{"formula": "tetragonal AgCuHgSnTe₄", "sg": "I4̄", "xc": "Boltzmann equation in r2SCAN", "remark": "without scattering by electrons", "ratio of the best direction's lattice thermal conductivity to the worst's at 300 K by the Boltzmann equation in r2SCAN": 1.11, "lattice thermal conductivity in its worst direction at 300 K by the Boltzmann equation in r2SCAN [W/(m K)]": 1.39, "mean lattice thermal conductivity in r2SCAN at 300 K [W/(m K)]": 1.5}
{"formula": "shandite Rh₃S₂Tl₂", "xc": "r2SCAN", "net magnetic moment [μB/atom]": 0.0}
{"formula": "SeZn", "xc": "r2SCAN+rVV10", "lattice thermal conductivity in its best direction at 300 K by the Boltzmann equation in r2SCAN [W/(m K)]": 20.77}
{"formula": "trigonal Bi₄Pt₃Te₂", "sg": "P31m", "xc": "r2SCAN", "width of the hyperbolic range of photon energy [eV]": 0.00, "chroma C*": 4, "lightness L*": 80, "redness a*": 0.00, "yellowness b*": -4, "least plasma energy over polarisations [eV]": 4.39}
{"formula": "monoclinic BiS₆Sb₃", "sg": "P2₁/m", "xc": "r2SCAN+rVV10", "density [g/cm³]": 5.14, "energy above competing phases [meV/atom]": 2, "cohesive energy [eV/atom]": 3.29}
{"formula": "Cd2Zn2SeS3", "sg": "C2", "xc": "r2SCAN+rVV10", "lattice thermal conductivity along a at 300 K by the Boltzmann equation in r2SCAN [W/(m K)]": 8.13, "lattice thermal conductivity along b at 300 K by the Boltzmann equation in r2SCAN [W/(m K)]": 7.49, "lattice thermal conductivity along c at 300 K by the Boltzmann equation in r2SCAN [W/(m K)]": 7.76, "free path beyond which half of the heat is carried at 300 K by the Boltzmann equation in r2SCAN [nm]": 188.4, "mean lattice thermal conductivity with one isotope of each element at 300 K by the Boltzmann equation in r2SCAN [W/(m K)]": 7.92, "share of the heat-carrying phonons' scattering that is by four-phonon collisions at 300 K by the Boltzmann equation in r2SCAN [%]": 17.7}
{"formula": "rhombohedral InO₆Y₃", "sg": "R3̄", "xc": "HSEsol", "calculated least direct gap [eV]": 5.41, "density [g/cm³]": 5.64, "energy above competing phases [meV/atom]": 8, "lab value": "Y1.5In0.5O3 (alloy, Ia-3): band gap 4.7 eV (film, UV-vis transmission)"}
{"formula": "tetragonal B₂ReTi₂(301) slab", "sg": "P4/mbm", "xc": "r2SCAN", "surface energy [J/m2]": 3.6}
{"formula": "galenobismutite (Bi₂PbS₄)", "case": "(100) surface plane", "xc": "r2SCAN", "surface energy [J/m2]": 0.2}
{"formula": "monoclinic NaO₃P", "sg": "P2₁/c", "xc": "r2SCAN", "shear modulus [GPa]": 23, "Young's modulus [GPa]": 59}
{"formula": "Sc3Si5", "sg": "P-62m", "xc": "r2SCAN+rVV10", "bulk modulus [GPa]": 104}
{"formula": "rhombohedral As₆BaO₂₄Zr₄", "sg": "R3̄", "xc": "r2SCAN", "bulk modulus [GPa]": 47}
{"formula": "orthorhombic CuGa₂Rh", "sg": "Cmme", "xc": "phonons alone in r2SCAN, at 300 K", "mean free path of electrons at 300 K in r2SCAN, with any correction for spin-orbit coupling [nm]": 36.9, "phonon-limited resistivity at 300 K in r2SCAN, with any correction for spin-orbit coupling [μΩ cm]": 24.87}
{"formula": "trigonal H₆Na₂O₆Zr", "sg": "P3̄", "xc": "r2SCAN+rVV10", "bulk modulus [GPa]": 36}
{"formula": "triclinic IrLaO₅", "sg": "P1̄", "xc": "r2SCAN", "density [g/cm³]": 6.62, "energy above competing phases [meV/atom]": 147, "cohesive energy [eV/atom]": 5.26, "states at Fermi level [per eV per atom]": 0.15}
{"formula": "triclinic AlCu₂InS₃Se", "sg": "P1", "xc": "HSE06", "calculated least direct gap [eV]": 1.88, "calculated band gap with spin-orbit coupling [eV]": 1.88}